La3Ag3Si2Ge (#174), +1% (0001) biaxial strain, out-of-plane dimension fixed; r²SCAN; average nearest-neighbor distance 2.934 Å; minimum first-shell distance around Si 2.848 Å; longest center-to-vertex distance in the Si coordination polyhedron 3.143 Å
Ru3Cu3Al2 (R-3m); PET-OMat-S (machine-learned potential); C44 39.93 GPa
AgNaNiF4 (#107); SevenNet-0 (machine-learned potential); mean atomic volume 13.9 Å3/atom
Sr3Tc2O8 (R-3m); GGA-PBEsol; mean atomic volume 14.6 Å3/atom
Ba2MgIrO6 (#225), under an applied pressure of 10 GPa; GGA-PBE (remark: not the ground state); unit-cell parameter a 7.984 Å; crystal density 7.662 g/cm^3; average nearest-neighbor distance 2.130 Å; minimum first-shell distance around O 1.943 Å; longest center-to-vertex distance in the O coordination polyhedron 2.049 Å; relative volume change -6.867 %
Ga5AlSb6 (#8); PET-OMat-S (machine-learned potential); Debye temperature derived from elastic moduli 247.3 K
hcp Re (P63/mmc); r²SCAN; mean atomic volume 14.7 Å3/atom [experimental value: volume = 14.71 Å³/atom (diffraction)]
CaH4ZnO4, atomically thin sheet; rev-vdW-DF2; calculated minimum direct energy gap 3.430 eV
Eu2GeP2 (#72); PBE+U; formation energy from the elements -0.68 eV atom⁻¹
Tl4O3, atomically thin sheet, biaxial in-plane strain ε = +2%; HSE06@PBE; E_vac − E_VBM 5.22 eV
Th2Pd (#140), keeping the Th2Cu lattice; GGA-PBEsol (remark: doubtful); DOS within ~0.2 eV of EF 1.134 states/eV per atom
Mn5Pt3Ni2 (#123); AM05; DOS within ~0.2 eV of EF 0.654 states/eV per atom; spin polarisation near the Fermi level -30.78 %; largest atomic spin magnetic moment 3.716 Bohr magnetons